Dion–Jacobson rubidium lanthanum tantalate, (110) in-plane biaxial strain of +1% by HSE06@PBE -> theoretical smallest valence-to-conduction band gap at the same k-point 4.355 eV
CsRbMnHgF6 (space group I-4m2) by PBE+U -> largest local magnetic moment (spin contribution) 4.686 μB
SrBiO3 (space group P21/c) by MACE-MPA-0 (machine-learned potential) -> mean atomic volume 16.0 Å^3/atom [observed: volume 15.38 Å³/atom (diffraction)]
Ruddlesden-Popper Sr3Mo2O7, (001) in-plane biaxial strain of -1% by GGA-PBE -> length of lattice vector a 3.956 Å, c-axis length 20.79 Å, ρ 5.783 g/cc, mean NN distance 2.143 Å, shortest Sr nearest-neighbour distance 2.453 Å, maximum first-shell Sr–neighbour separation r_max 2.814 Å [observed: unstrained Sr3Mo2O7 (I4/mmm): a = 3.967, c = 20.588 Å (powder, X-ray diffraction)]
ordered Cd0.5Zn0.5Se0.5Te0.5 (space group Pmm2), (001) in-plane biaxial strain of +1% by Stillinger-Weber (force field) (remark: without LO-TO splitting) -> maximum zone-center phonon frequency (no LO-TO splitting) 297 1/cm
zirconium molybdenum vanadium nitride Zr3Mo2VN6 (space group P3m1) by SevenNet-l3i5 (machine-learned potential) -> ΔEf -0.92 eV atom⁻¹
KMnGeO4 (space group P21) by r²SCAN -> net magnetic moment μ 0.00 μ_B/atom
C (carbon) (space group R-3m), relaxed from R-3m polymorph 2 by rev-vdW-DF2 -> ΔE (vs. P63/mmc phase) 6.16 meV atom⁻¹
Hf2TiS3Se3, atomically thin sheet, +3% equibiaxial in-plane strain by SCAN (remark: doubtful) -> electron affinity (EA) 5.37 eV
Au (gold) by GGA-PBE -> mean atomic volume 18.2 Å^3/atom [observed: volume 16.96 Å³/atom (diffraction)]
silver manganese vanadium fluoride Ag6MnV2F18 (space group P-1) by r²SCAN -> largest local magnetic moment (spin contribution) 2.870 μB
TiSi2O6 (space group C2) by MACE-MPA-0+D3(BJ) (machine-learned potential) -> mean atomic volume 14.4 Å^3/atom